rVV10 run on S (No. 67) (remark: doubtful: it relaxed to a cell whose proportions differ from the given one's by over 8%; without LO-TO splitting) finished: maximum zone-center phonon frequency (no LO-TO splitting) = 700 cm-1 [experiment: S (orthorhombic (rhombic), Fddd): highest zone-centre phonon 477 cm⁻¹ (100 K, Raman-active Ag internal mode, Raman scattering)]
DFT (r2SCAN) run on ScAl₃N₄ (No. 156), ε_biax = -1% in the (0001) plane (remark: without LO-TO splitting) finished: maximum zone-center phonon frequency (no LO-TO splitting) = 835 cm-1
DFT (r2SCAN) run on L12 ScIr3 (Pm-3m) (remark: without LO-TO splitting) finished: maximum zone-center phonon frequency (no LO-TO splitting) = 261 cm-1
DFT (r2SCAN) run on KNaSe₆At₂ (No. 146) (remark: without LO-TO splitting) finished: maximum zone-center phonon frequency (no LO-TO splitting) = 264 cm-1
DFT (PBEsol) run on BaCaIr2Ge6 (Amm2) (remark: without LO-TO splitting) finished: maximum zone-center phonon frequency (no LO-TO splitting) = 254 cm-1
MACE-MPA-0 (machine-learned potential) run on CsLiCdO2 (P3m1) (remark: without LO-TO splitting) finished: maximum zone-center phonon frequency (no LO-TO splitting) = 459 cm-1
vdW-DF-cx run on Cs2LiInCl6 (P-3m1) (remark: without LO-TO splitting) finished: maximum zone-center phonon frequency (no LO-TO splitting) = 395 cm-1 [experiment: Cs2LiInCl6 (R-3m): highest zone-centre phonon 321 cm⁻¹ (powder, Raman)]
hybrid DFT (HSE06) run on RbZnInBr₆ (No. 149) (remark: without LO-TO splitting) finished: maximum zone-center phonon frequency (no LO-TO splitting) = 194 cm-1
DFT (r2SCAN) run on NaRb2TlCl6 (R-3) (remark: without LO-TO splitting) finished: maximum zone-center phonon frequency (no LO-TO splitting) = 270 cm-1
GAM run on CsBe₄P₃ (No. 123) (remark: without LO-TO splitting) finished: maximum zone-center phonon frequency (no LO-TO splitting) = 619 cm-1
DFT-LDA run on AlInPBi (No. 25) (remark: without LO-TO splitting) finished: maximum zone-center phonon frequency (no LO-TO splitting) = 365 cm-1
DFT (r2SCAN) run on Fe2Co3Mn (P4mm) (remark: without LO-TO splitting) finished: maximum zone-center phonon frequency (no LO-TO splitting) = 296 cm-1
PBE0-1/3+SOC run on CsAuF₆ (No. 166), under biaxial strain of +1% in the (0001) plane, other dimensions fixed (remark: without LO-TO splitting) finished: maximum zone-center phonon frequency (no LO-TO splitting) = 655 cm-1 [experiment: unstrained CsAuF6 (R-3): highest zone-centre phonon 640 cm⁻¹ (powder, infrared absorption)]
SevenNet-0 (machine-learned potential) run on Sc₂GaAl (No. 51) (remark: doubtful: it relaxed to a cell whose proportions differ from the given one's by over 8%; without LO-TO splitting) finished: maximum zone-center phonon frequency (no LO-TO splitting) = 226 cm-1
DFT (r2SCAN) run on YIn₂GaN₄ (No. 156) (remark: without LO-TO splitting) finished: maximum zone-center phonon frequency (no LO-TO splitting) = 662 cm-1
DFT (r2SCAN) run on Mo₂Rh (No. 227) (remark: without LO-TO splitting) finished: maximum zone-center phonon frequency (no LO-TO splitting) = 270 cm-1
MACE-MPA-0 (machine-learned potential) run on Ag2ZnSiS4 (Pc), -3% uniaxial strain along [001], other dimensions held (remark: without LO-TO splitting) finished: maximum zone-center phonon frequency (no LO-TO splitting) = 502 cm-1
DFT (r2SCAN) run on Bi2Te2O7 (C2/m), +1% uniaxial strain along [100] (remark: without LO-TO splitting) finished: maximum zone-center phonon frequency (no LO-TO splitting) = 712 cm-1
DFT (r2SCAN) run on BaZnLa₂O₅ (No. 71) (remark: without LO-TO splitting) finished: maximum zone-center phonon frequency (no LO-TO splitting) = 665 cm-1
DFT (PBEsol) run on B₅N₂P₂As (No. 119), at a pressure of 2.5 GPa (remark: without LO-TO splitting) finished: maximum zone-center phonon frequency (no LO-TO splitting) = 926 cm-1
hybrid DFT (HSE06) run on NiSi₂ (No. 123) (remark: without LO-TO splitting) finished: maximum zone-center phonon frequency (no LO-TO splitting) = 494 cm-1
PBEsol+D3(BJ) run on AgZn₂InSe₄ (No. 121), lattice parameters set to AgZn₂InS₄ values (remark: without LO-TO splitting) finished: maximum zone-center phonon frequency (no LO-TO splitting) = 297 cm-1
hybrid DFT (HSE06) run on WO₃ (No. 221), sheared by +4.5% between the [001] and [110] axes (remark: without LO-TO splitting) finished: maximum zone-center phonon frequency (no LO-TO splitting) = 604 cm-1
DFT (PBEsol) run on Sn₃Ge₅ (No. 8) (remark: without LO-TO splitting) finished: maximum zone-center phonon frequency (no LO-TO splitting) = 256 cm-1
PET-OMat-S+D3(BJ) (machine-learned potential) run on MgHg₅Se₂Te₄ (No. 8), at a pressure of 2 GPa (remark: without LO-TO splitting) finished: maximum zone-center phonon frequency (no LO-TO splitting) = 299 cm-1
DFT (PBEsol) run on YLiS2 (P2/m) (remark: without LO-TO splitting) finished: maximum zone-center phonon frequency (no LO-TO splitting) = 396 cm-1
PET-OMAD-S (machine-learned potential) run on Zn₄S₂SeTe (No. 8) (remark: without LO-TO splitting) finished: maximum zone-center phonon frequency (no LO-TO splitting) = 294 cm-1
LDA+U run on MgLa2HfO6 (R-3) (remark: without LO-TO splitting) finished: maximum zone-center phonon frequency (no LO-TO splitting) = 729 cm-1
MACE-MPA-0 (machine-learned potential) run on Pb₃Sn₂CdTe₆ (No. 12) (remark: without LO-TO splitting) finished: maximum zone-center phonon frequency (no LO-TO splitting) = 107 cm-1
DFT (PBEsol) run on Ga6P4AsSb (P3m1) (remark: without LO-TO splitting) finished: maximum zone-center phonon frequency (no LO-TO splitting) = 364 cm-1
PET-OMat-S (machine-learned potential) run on TiNbGe (No. 139), lattice parameters set to TiVGe values (remark: without LO-TO splitting) finished: maximum zone-center phonon frequency (no LO-TO splitting) = 373 cm-1
hybrid DFT (HSE06) run on V₂TiSiC₄ (No. 156), uniaxial strain ∥ [0001]: +2.25% (remark: without LO-TO splitting) finished: maximum zone-center phonon frequency (no LO-TO splitting) = 752 cm-1